DFT results

Within DFT-r2SCAN, D023 hafnium trialuminide (I4/mmm, No. 139) is found to have a formation energy per atom of -0.44 eV atom⁻¹. In the lab, HfAl3 (I4/mmm) shows a formation enthalpy of -148 kJ/mol (powder, 300 K, high-temperature direct drop calorimetry). The (101) surface plane of Al₂GeTe (I4̄2d, No. 122) was studied in DFT-r2SCAN (remark: may be polar), where its specific surface energy equals 0.79 J m⁻². ZrNb3In2C2 (P3m1) was studied in the RPA on formation and cohesion (on r2SCAN's orbitals) (remark: from hcp Zr and fcc In), where its formation energy from exact exchange plus RPA correlation (EXX+RPA) equals -0.60 eV atom⁻¹. Within DFT-r2SCAN, Pr₃Au₃Bi₄ (I4̄3d, No. 220) is found to have a density of 11.19 g cm⁻³ and a decomposition energy (negative if stable) of -54 meV/atom.